{"compound": "Ta5WCo4", "space_group": "P4/mmm, no. 123", "system": "fixed Ta5WMo4 cell", "method": "GAM", "magnetic moment [μB per atom]": 0.71}
{"compound": "LaYAl2O6", "space_group": "Imm2, no. 44", "method": "DFT (r2SCAN)", "lattice constant a [Å]": 5.297, "lattice constant b [Å]": 7.481, "lattice constant c [Å]": 5.318, "density [g/cm³]": 5.954, "mean distance to the nearest neighbour [Å]": 1.983, "shortest distance from La to its first shell of neighbours [Å]": 2.362}
{"compound": "K2SrZn2Se3S", "space_group": "P1, no. 1", "method": "r2SCANh", "calculated band gap [eV]": 2.65}
{"compound": "Sb10Te3", "space_group": "R-3m, no. 166", "method": "rev-vdW-DF2", "volume [Å³ per atom]": 31.7, "measured": "volume = 30.84 Å³/atom (293 K, diffraction)"}
{"compound": "Co3PdTe8", "space_group": "C2/m, no. 12", "method": "PET-OMat-S (machine-learned potential)", "remark": "without LO-TO splitting", "highest zone-center phonon [cm⁻¹]": 225}
{"compound": "Fe2ZnSi", "space_group": "P4/mmm, no. 123", "method": "PBEsol+DMFT", "largest lasting moment of a d shell in the paramagnet [μB]": 0.529, "largest instantaneous moment of a d shell [μB]": 1.708, "mass enhancement of the quasiparticles": 1.671}
{"compound": "Zr6PdSe2", "space_group": "P-62m", "system": "at 10 GPa", "method": "hybrid DFT (HSE06)", "volume [Å³ per atom]": 18.6}
{"compound": "W2ZrS5Te", "space_group": "P3m1, no. 156", "method": "r2SCAN+D3(BJ)", "volume [Å³ per atom]": 20.4}
{"compound": "MgTiNi4", "space_group": "F-43m", "system": "on the lattice of MgZrNi4", "method": "DFT (PBEsol)", "bulk modulus [GPa]": 134}
{"compound": "RbMgAuTe2", "space_group": "Cmme, no. 67", "method": "AM05", "volume [Å³ per atom]": 34.3}
{"compound": "MgCdCl2", "space_group": "C2/m, no. 12", "method": "optB86b-vdW", "bulk modulus [GPa]": 16}
{"compound": "Cs2CaMn2Te4", "space_group": "C2/m, no. 12", "method": "DFT (r2SCAN)", "remark": "not the ground state; doubtful", "hole mass (harmonic mean over directions) [m_e]": 0.524}
{"compound": "B5N2P2Sb", "space_group": "R3m, no. 160", "method": "SevenNet-0 (machine-learned potential)", "remark": "doubtful: it relaxed to a cell whose proportions differ from the given one's by over 8%", "lowest optical phonon at the zone centre (negative if imaginary) [cm⁻¹]": -304.8}
{"compound": "Au3InSb2", "space_group": "Cmcm, no. 63", "method": "DFT (r2SCAN)", "longest distance from In to its first shell of neighbours [Å]": 2.887}
{"compound": "CsRbCdNiF6", "space_group": "F-43m", "system": "spins alternating (001) planes", "method": "AM05", "remark": "doubtful: it includes the strain energy of another functional's geometry", "energy relative to the ferromagnetic start [meV per Ni atom]": -18.19}
{"compound": "Zr3VCN3", "space_group": "P4/mmm, no. 123", "method": "MS-PBEl", "remark": "not the ground state", "magnetic moment [μB per atom]": 0.24}
{"compound": "NaAg2AlCl6", "space_group": "R3, no. 146", "system": "+1.6% (10-10) biaxial strain", "method": "DFT (r2SCAN)", "volume [Å³ per atom]": 22.6}
{"compound": "ScTi3Si2", "space_group": "Fmm2, no. 42", "method": "DFT (r2SCAN)", "formation energy [eV per atom]": -0.63}
{"compound": "SmCsSe2", "space_group": "R-3m, no. 166", "method": "PET-OMat-S (machine-learned potential)", "elastic constant C44 [GPa]": 19.68, "Poisson's ratio (Hill average)": 0.248, "longitudinal speed of sound in a polycrystal [km/s]": 3.352, "transverse speed of sound in a polycrystal [km/s]": 1.941, "elastic Debye temperature [K]": 197.1}
{"compound": "Ti3Mo2Al", "space_group": "P4/mmm", "method": "hybrid DFT (HSE06)", "volume [Å³ per atom]": 15.9}
{"compound": "MgBe3Se4", "space_group": "P-43m, no. 215", "method": "DFT (r2SCAN)", "hole mass (harmonic mean over directions) [m_e]": 0.457, "shear modulus (Hill average) [GPa]": 37.64, "Young's modulus (Hill average) [GPa]": 95.94, "elastic constant C11 [GPa]": 107.4, "elastic constant C12 [GPa]": 52.61}
{"compound": "LiZrPd2", "space_group": "P63/mmc, no. 194", "method": "PET-OMAD-S (machine-learned potential)", "shear modulus (Hill average) [GPa]": 42.02, "Young's modulus (Hill average) [GPa]": 112.9, "elastic constant C11 [GPa]": 159.8, "elastic constant C12 [GPa]": 84.81, "elastic constant C13 [GPa]": 94.26, "elastic constant C33 [GPa]": 232.4}
{"compound": "NbW6Al", "space_group": "R-3m, no. 166", "method": "hybrid DFT (HSE06)", "formation energy [eV per atom]": 0.03}
{"compound": "OsCl2F6", "space_group": "R-3, no. 148", "method": "rev-vdW-DF2", "magnetic moment [μB per atom]": 0.22}
{"compound": "W6NiGa", "space_group": "Pm-3, no. 200", "method": "DFT (LDA)", "density of states within about 0.2 eV of the Fermi level [states/eV per atom]": 0.551}
{"compound": "LaScSb", "space_group": "I4/mmm, no. 139", "method": "N12", "density of states within about 0.2 eV of the Fermi level [states/eV per atom]": 1.563}
{"compound": "ErAsO4", "space_group": "I41/a", "method": "MACE-MPA-0 (machine-learned potential)", "remark": "without LO-TO splitting", "highest zone-center phonon [cm⁻¹]": 767}
{"compound": "FeCo2Ni", "space_group": "I4/mmm, no. 139", "method": "PET-OMat-S (machine-learned potential)", "volume [Å³ per atom]": 11.1}
{"compound": "V8Re", "space_group": "I4/mmm, no. 139", "method": "MACE-MPA-0 (machine-learned potential)", "shear modulus (Hill average) [GPa]": 52.41, "Young's modulus (Hill average) [GPa]": 145.3, "elastic constant C11 [GPa]": 328.6, "elastic constant C12 [GPa]": 155.0, "elastic constant C13 [GPa]": 150.3, "elastic constant C33 [GPa]": 342.1}
{"compound": "Ti2Mo5Co", "space_group": "Pmmm, no. 47", "method": "DFT (r2SCAN)", "density [g/cm³]": 8.743, "mean distance to the nearest neighbour [Å]": 2.646, "lattice constant a [Å]": 3.140, "lattice constant b [Å]": 4.392, "lattice constant c [Å]": 8.738, "mean distance from the Ti site to its 14 nearest neighbours [Å]": 2.874}
{"compound": "FeBi3O7", "space_group": "C2221", "method": "rMS-RPBEl", "remark": "not the ground state", "density of states within about 0.4 eV of the Fermi level [states/eV per atom]": 0.274, "spin polarisation near the Fermi level [%]": 5.00, "largest spin moment on one atom [μB]": 2.140}
{"compound": "Ta2Se5", "space_group": "C2/c, no. 15", "method": "DFT (r2SCAN)", "remark": "doubtful: the gap is so narrow that the bands may be inverted", "electron effective mass [electron masses]": 0.18}